Computed values

CoAuIn2 (Cmmm) was studied in WC (remark: doubtful), where its largest spin moment on one atom equals 1.060 μB.

Within LDA+U, MnCrAl2O4Cl4 (Fmm2) is found to have a largest spin moment on one atom of 3.927 μB.

Within r2SCAN+D3(BJ), the V(W)^0 defect (site 2 of 2) in ordered W0.75Mo0.25Se2 (P-6m2) (supercell of 36 atoms) is found to have a largest spin moment on one atom of 0.000 μB.

Within r2SCAN, the Zr(Bi) defect in Li2NbBiO6 (R3) (1-in-4 replacement) is found to have a largest spin moment on one atom of 0.129 μB.

Within PBEsol, AgIr (P4/mmm) (remark: doubtful) is found to have a largest spin moment on one atom of 0.327 μB.

AuBe5-type ZrNi5 (F-43m) was studied in r2SCAN+rVV10, where its largest spin moment on one atom equals 0.680 μB.

When Sr2NiWO6 (I4/m) is measured, the ordered moment is 1.9 μB (tetragonal B-site ordered double perovskite, for Ni, 1.5 K, neutron powder diffraction). Sr2NiWO6 (I4/m) was studied in PBEsol (remark: not the ground state), where its largest spin moment on one atom equals 1.621 μB.

Within r2SCAN, the (110) surface of rokühnite (H4FeO2Cl2) (d_slab = 5.8 Å) is found to have a largest spin moment on one atom of 3.634 μB.